Q: What does PET-MAD-S 1.6 (machine-learned potential) give for Ti₃Nb₃Ga₂ (Pmm2, orthorhombic) (remark: without LO-TO splitting)?
A: The highest Γ-point phonon frequency is 295 1/cm.

Task: estimate the vdW-DF-C09 result for MoReS₃Se (P3m1, trigonal).
Answer: calculated electronic band gap 0.00 eV

Task: estimate the DFT-PBE result for In4PN3 (P-43m).
Answer: atomic volume 18.4 Å3/atom

Q: What does WC give for a two-dimensional structure of indium monosulfide (remark: without LO-TO splitting)?
A: The highest Γ-point phonon frequency is 296 1/cm.

Q: What does SevenNet-l3i5 (machine-learned potential) give for OsCoSb₄ (P2/m, monoclinic) (biaxially strained by +1% in the (001) plane)?
A: The atomic volume is 21.3 Å3/atom.

Task: estimate the PET-OMat-S (machine-learned potential) result for SrAg₄PSb (R3m, rhombohedral).
Answer: stiffness matrix element C11 100.6 GPa, stiffness matrix element C12 55.95 GPa, stiffness matrix element C13 31.12 GPa, stiffness matrix element C33 80.74 GPa and stiffness matrix element C44 -14.84 GPa

Task: estimate the DFT-PBEsol result for Mg₂CdZnO₄ (P3m1, trigonal) (shear strain of +6.75% between the [11̄00] and [0001] directions) (remark: without LO-TO splitting).
Answer: highest Γ-point phonon frequency 619 1/cm

Task: estimate the GFN1-xTB (tight binding) result for NaCl-type gallium nitride.
Answer: polycrystalline shear modulus in the Voigt-Reuss-Hill approximation 67.15 GPa, VRH-averaged elastic modulus E 169.6 GPa, E − EWZ 383.6 meV atom⁻¹, ν_VRH 0.263, longitudinal sound velocity vl (polycrystalline) 5.746 km s⁻¹ and aggregate shear-wave velocity VS 3.261 km s⁻¹
When GaN (P63mc) is measured, the shear modulus is 120 GPa (isotropic average), the Young's modulus is 290 GPa, the Poisson's ratio is 0.183 (298 K) and the transverse speed of sound is 4.44 km/s (from the single-crystal elastic constants). When GaN (wurtzite, P63mc) is measured, the longitudinal speed of sound is 8 km/s.

Q: What does PET-OMat-S (machine-learned potential) give for half-Heusler yttrium platinum antimonide?
A: The lowest q = 0 optical phonon frequency ν_opt (minus sign if imaginary) is 122.2 1/cm.

Task: estimate the DFT-r2SCAN result for SbTaCl₈ (P2/m, monoclinic) (remark: doubtful).
Answer: conduction-band effective mass 0.65 m_e

Q: What does DFT-PBEsol give for hexagonal gadolinium oxide (P3̄m1, trigonal) (under biaxial strain of +1% in the (0001) plane, other dimensions fixed)?
A: The magnetic moment per atom is 2.80 μB/atom.

Q: What does DFT-PBEsol give for InGaAl₂AsSb₃ (Pm, monoclinic) (uniaxial strain ε = -2% along [010])?
A: The strain energy per atom is 2.743 meV atom⁻¹ and the σ (uniaxial, tension positive) is -1.516 GPa.